Simulation summary

MoAs2 (molybdenum diarsenide) (C2/m, monoclinic), (010) surface plane, 8.2 Å thick by r2SCAN => mean NN distance 2.544 angstrom, distance between the top and bottom atomic planes of the slab 6.933 angstrom, minimum interatomic distance 2.464 angstrom
ordered NaCl0.8Br0.2 (C2/m, monoclinic) by HISS => calculated minimum direct band gap 6.392 eV
YMn2Si (R3m, rhombohedral), neutral silicon vacancy defect, 32 atoms per supercell by PBEsol => D(E) averaged from about 0.4 eV below to about 0.4 eV above EF 0.836 states/eV per atom, degree of spin polarisation around EF 1.02 %
alpha-germanium monosulfide, 2D form, 2 monolayers by MS2 => calculated minimum direct band gap 1.634 eV; vs expt.: bulk GeS (Pnma): smallest direct gap 1.59 eV (single crystal, 295 K, photoreflectance)